| Crystal | Space group | Functional | Volume [Å³ per atom] | experimental value |
|---|---|---|---|---|
| Mg$_4$RbSb$_3$ | R$\bar{3}$m | r2SCAN+D4 | 31 | - |
| BeAgVO4 | I-4 | PBEsol | 13 | - |
| Lu$_2$N | P$\bar{3}$m1 | WC | 18 | - |
| Ca$_3$Cu$_2$P$_4$Zn$_2$ | P$\bar{3}$m1 | HSE06 | 19 | volume 18.71 Å³/atom (diffraction) |